Simulation summary

[DFT-PBEsol] tetragonal Zn₂Hg₂MgSe₅ (No. 119) (remark: without LO-TO splitting): maximum zone-center phonon frequency (no LO-TO splitting) = 309 1/cm
[optB88-vdW] CaF2-type NiSi₂ (remark: without LO-TO splitting): maximum zone-center phonon frequency (no LO-TO splitting) = 300 1/cm
[DFT (r2SCAN)] hexagonal Pt₅Co (No. 189) (remark: doubtful: the result may have an error that comes from the set-up or the analysis; without LO-TO splitting): maximum zone-center phonon frequency (no LO-TO splitting) = 170 1/cm
[r2SCAN+D3(BJ)] hexagonal La₂RbCsO₄ (No. 187), +3% biaxial strain in the (0001) plane (remark: without LO-TO splitting): maximum zone-center phonon frequency (no LO-TO splitting) = 413 1/cm
[r2SCAN+D3(BJ)-ATM] anatase TiO₂ (No. 141), +4.5% shear strain between [001] and [100] (remark: without LO-TO splitting): maximum zone-center phonon frequency (no LO-TO splitting) = 639 1/cm; vs expt.: unstrained TiO2 (anatase, I41/amd): highest zone-centre phonon = 639 cm⁻¹ (powder, Raman)
[DFT (r2SCAN)] hexagonal SiGe (No. 186) (remark: without LO-TO splitting): maximum zone-center phonon frequency (no LO-TO splitting) = 415 1/cm; vs expt.: Si0.5Ge0.5 (diamond-type random alloy, Fd-3m): highest zone-centre phonon = 490 cm⁻¹ (film, 300 K, Raman scattering)
[HISS] 2H-GaAs, +2.25% shear strain between [0001] and [11-20] (remark: without LO-TO splitting): maximum zone-center phonon frequency (no LO-TO splitting) = 279 1/cm; vs expt.: GaAs (P63mc): highest zone-centre phonon = 267 cm⁻¹ (nanostructure, Raman scattering at room temperature)
[DFT (r2SCAN)] Lu2RhNi3 (R-3m) (remark: without LO-TO splitting): maximum zone-center phonon frequency (no LO-TO splitting) = 286 1/cm
[rVV10] rhombohedral Lu₅N₄ (No. 166), on the lattice of Sc5N4 (remark: without LO-TO splitting): maximum zone-center phonon frequency (no LO-TO splitting) = 626 1/cm
[EAM (force field)] tetragonal AgPd₂Zr (No. 139) (remark: without LO-TO splitting): maximum zone-center phonon frequency (no LO-TO splitting) = 209 1/cm
[DFT (r2SCAN)] orthorhombic CSi₉ (No. 44) (remark: without LO-TO splitting): maximum zone-center phonon frequency (no LO-TO splitting) = 731 1/cm
[MEAM (force field)] tetragonal FeNb₅ (No. 123) (remark: without LO-TO splitting): maximum zone-center phonon frequency (no LO-TO splitting) = 218 1/cm